Calculated properties

- Pb2BeSSe2 in Imm2, no. 44: HSEsol+SOC calculated E_gap 0.0 eV
- Au2ZnSiSe2Te2 in C2, no. 5: B3LYP calculated E_gap 2.4 eV
- SrAg5 in F-43m, at 0.5 GPa: r2SCAN calculated E_gap 0.0 eV
- MgCd3SeSTe2 in Pm, no. 6: HSE06 calculated E_gap 1.6 eV
- YPbGe in Pm, no. 6: optB88-vdW calculated E_gap 0.0 eV
- Ni2Cu in P-3m1: LDA calculated E_gap 0.0 eV
- HfPt2S6 in R-3, no. 148: DD-RSH-CAM calculated E_gap 2.2 eV
- Ti3S2Se4 in P-3m1, no. 164: HSE06 calculated E_gap 0.0 eV
- Ti3Si in Pm-3n: HSE06 calculated E_gap 0.0 eV
- BaCaZnSb2 in Cmc21, no. 36: LDA (remark: doubtful: the gap is so narrow that the bands may be crossed or inverted) calculated E_gap 0.1 eV
- LiScCuAl in F-43m, no. 216: WC calculated E_gap 0.0 eV
- TiPdAuIn in F-43m, no. 216, using the TiPdCuIn cell parameters: LDA calculated E_gap 0.0 eV
- Mg2STe in R3m, +3% biaxial strain in the (0001) plane: HSE12 calculated E_gap 2.7 eV
- Na3O4F in I4/mmm, no. 139: HSE06 calculated E_gap 0.0 eV
- Hf2PdSb3 in P-4m2, no. 115: HSE06 calculated E_gap 0.0 eV
- A15 V3Sn, biaxial ε∥ = +1%, (001) plane: r2SCAN+SOC calculated E_gap 0.0 eV [experimental value: unstrained V3Sn (Pm-3n): band gap = 0 eV (a metal, no gap)]
- Na2TaBiO6 in R3, at 4 GPa: HSE06 calculated E_gap 3.0 eV
- CsNa2P in R-3m, no. 166: LDA calculated E_gap 0.3 eV
- Sc3Ru2Tl in P4/mmm: rev-vdW-DF2 calculated E_gap 0.0 eV
- CoPt2Ni in P2/m, no. 10, biaxial ε∥ = -1.2%, (001) plane: HSE12 calculated E_gap 0.0 eV
- Ba4Sb2O in I4mm, no. 107, using the Sr4Sb2O cell parameters: LC-ωPBE calculated E_gap 4.9 eV
- RuGa2 in Fddd, no. 70, under 4.5 GPa: MS2 calculated E_gap 0.2 eV [experimental value: RuGa2 (Fddd) at ambient pressure: band gap = 0.36 eV (polycrystal, 95% dense, Arrhenius fit of resistivity above 500 K)]
- Mo4RuAlN2 in P-6m2, no. 187, using the Ti4RuAlN2 cell parameters: HSE06 calculated E_gap 0.0 eV
- K2NiF4-type Ba2SnO4, ε_[100] = +1.5%, uniaxial: PBEsol calculated E_gap 2.7 eV